DFT results

tetragonal AuLa2Mn3Si4 [P-4m2] was studied in DFT (PBE), where its net magnetic moment μ equals 0.64 Bohr magnetons per atom.
Within DFT (PBEsol), bcc V (at 3 GPa) is found to have a cell volume per atom of 12.8 Å^3/atom. As measured, V (Im-3m) at ambient pressure has a volume of 13.86 Å³/atom (diffraction).
In3AsSb2 [Cm] (P1 order with 50% unlike pairs) was studied in SevenNet-l3i5 (machine-learned potential), where its ΔH_f equals -0.15 eV/atom.
tetragonal As2CsFeNi [I-4m2] was studied in PET-OMat-S (machine-learned potential), where its ΔH_f equals -0.35 eV/atom.